Simulation summary

tetragonal ZrOS (P4/nmm), -2.4% isotropic strain within the (110) plane
functional: MACE-MPA-0 (machine-learned potential)
volume per atom: 14 Å3/atom
measured: unstrained ZrOS (P213): volume = 15.40 Å³/atom (diffraction)